Mg2Au4CuSn (space group R-3m) / HSE06 / density of states within about 0.2 eV of the Fermi energy 0.230 states/eV per atom
Ta(311) slab (space group Im-3m, no. 229), 6.4 Å film / HSE12s / calculated bandgap energy 0.0 eV [experimental value: bulk Ta (Im-3m): band gap 0 eV (a metal, no gap)]
Y5PtAu4(101) slab (space group P4/mmm, no. 123), 6.9 Å film / r2SCAN / WF 3.4 eV
Pt3ZrTeSe7 (space group P3m1, no. 156), substitutional S impurity at the Se site (S_Se) (site 7 of 7), 1 in 21 / r²SCAN+D3(BJ)+SOC (remark: doubtful: the average over energy may be far from the value at the Fermi level itself, and can even change the other way) / density of states within about 0.4 eV of the Fermi energy 0.226 states/eV per atom
Pd13Sn2(001) slab (space group P-1, no. 2), 15.4 Å film / HSE06 / WF 4.8 eV
ScHfGa6 (space group P4/mmm), neutral Ga vacancy (next to 8 Ga, 2 Hf and 2 Sc), 32-atom cell, from the pure elements / r2SCAN / E_form 0.4 eV
Na2SrO2 (space group P-3m1), neutral Sr vacancy, 45-atom cell, from the pure elements / MACE-MPA-0 (machine-learned potential) / E_form 5.8 eV
CuC2N3 (space group Cmcm), Al substituting for C, 1 in 12 / HSE06+D3 / cell parameter a 3.724 Å / unit-cell parameter b 6.139 Å / c lattice constant 15.70 Å / mean dopant-site bond length (CN = 2) 1.746 Å / volumetric strain based on volume per atom 2.969 %
Ni2AuCu8(001) slab (space group C2/m, no. 12), 16.5 Å film / EAM (force field) / surface energy σ 1.8 J/m²
Ni2H (space group P-3m1, no. 164), neutral Ni-site vacancy (V_Ni), 27-atom cell / PBEsol / density of states within about 0.4 eV of the Fermi energy 1.357 states/eV per atom / spin polarization near the Fermi level -17.32 % / largest local magnetic moment (spin contribution) 0.199 μB
MgSn2As2, (11-20)-cut slab, about 8 Å thick (on the ordered crystal's own axes) / r2SCAN / IP 4.7 eV
Pt5In (space group C2/m), neutral Pt vacancy (site 3 of 3), 36-atom cell / r2SCAN / average outward relaxation of the first-neighbor shell around the defect -0.051 Å / largest host-atom relaxation distance 0.125 Å
CaF2 (space group Fm-3m) / r²SCAN+rVV10 / calculated bandgap energy 8.0 eV [experimental value: band gap 12.0 eV (298 K)]
omega-Ti, substitutional As (As_Ti) (11-fold site), 1 in 36 / mBEEF (remark: doubtful: it includes the strain energy of another functional's geometry) / substitution energy -1.4 eV
Ba2SrO3 (space group Immm, no. 71) / r²SCAN+D3(BJ) / relative permittivity ε_r (electronic contribution, averaged over directions) 3.803 / direction-averaged n(0) 1.950
RuAl2 (space group Fddd, no. 70), substitutional Y impurity at the Ru site (Y_Ru), 1 in 8 / HSE06 / calculated occupied-unoccupied gap 0.000 eV